First-principles data

HSE06 gives a two-dimensional (2D) nanosheet of RhTeBr a calculated widest gap near the Fermi level of 1.343 eV and a calculated gap between filled and empty levels of 1.343 eV. HSE06 gives a cesium dopant on a potassium site in KBrF4 (No. 140) (1 out of 4) a calculated widest gap near the Fermi level of 5.305 eV and a calculated gap between filled and empty levels of 5.305 eV. r²SCAN gives a tin dopant on a bismuth site in NaBiTi2O6 (No. 99) (1 out of 4) a calculated widest gap near the Fermi level of 1.179 eV and a calculated gap between filled and empty levels of 0.708 eV. As measured, undoped Bi0.5Na0.5TiO3 (rhombohedral perovskite, R3c) has a band gap of 3.3 eV. HSE06 predicts that P substituting for Sb (site 1 of 3) in In7AlAs5Sb3 (Pm) (1 in 6) has a calculated widest gap near the Fermi level of 0.290 eV and a calculated gap between filled and empty levels of 0.290 eV.